Simulation summary

| compound | space group | system | functional | remark | ω$_{max}$(Γ) [cm⁻¹] | expt. |
|---|---|---|---|---|---|---|
| trigonal magnesium tin nitride | P3m1 | - | GGA-PBEsol | without LO-TO splitting | 658 | - |
| In2Al2AsSb3 | Pmm2 | -0.8% biaxial strain in the (100) plane | PET-OMAD-S (machine-learned potential) | without LO-TO splitting | 324 | - |
| 3R-silver indium oxide | - | - | GGA-PBE | without LO-TO splitting | 570 | highest zone-centre phonon = 614 cm⁻¹ (3-layer polytype, powder, Raman) |
| ferroelectric lithium niobate | - | - | DFT-LDA | without LO-TO splitting | 890 | LiNbO3 (R-3): highest zone-centre phonon = 738 cm⁻¹ (powder, Raman scattering) |
| tetragonal TaAlMg$_{2}$O$_{6}$ | P4/mmm | - | GGA-PBE | without LO-TO splitting | 820 | - |
| CdMgTe2 | P3m1 | - | PET-OMat-S (machine-learned potential) | without LO-TO splitting | 237 | - |
| SiC2 | P-3m1 | +1% biaxial strain in the (0001) plane, other dimensions held | Tersoff (force field) | without LO-TO splitting | 2649 | - |
| cubic ordered InSb$_{0.25}$P$_{0.75}$ | P$\bar{4}$3m | ε$_{biax}$ = +2.4% in the (001) plane, all other strains zero | PET-OMat-S (machine-learned potential) | without LO-TO splitting | 264 | - |
| rock-salt VC | Fm-3m | -1% biaxial strain in the (001) plane | r2SCAN meta-GGA | without LO-TO splitting | 568 | - |
| CdHgS2 | P3m1 | - | PET-OMAD-S (machine-learned potential) | without LO-TO splitting | 289 | - |
| rock-salt HfC | Fm-3m | - | revPBE | without LO-TO splitting | 417 | - |
| tetragonal LiSbO$_{2}$ | P4mm | - | rev-vdW-DF2 | without LO-TO splitting | 525 | - |
| Ge2P2Te | - | sheet, -1.2% biaxial strain in its plane | MACE-MPA-0 (machine-learned potential) | without LO-TO splitting | 335 | - |
| tetragonal La$_{3}$Si$_{2}$N$_{3}$O$_{4}$ | I$\bar{4}$m2 | - | SevenNet-0 (machine-learned potential) | without LO-TO splitting | 993 | - |
| tetragonal In$_{5}$N$_{2}$P$_{2}$As | I$\bar{4}$m2 | - | PET-OMAD-S (machine-learned potential) | without LO-TO splitting | 437 | - |
| RuPt | R-3m | +1% biaxial strain in the (0001) plane | r2SCAN meta-GGA | without LO-TO splitting | 209 | - |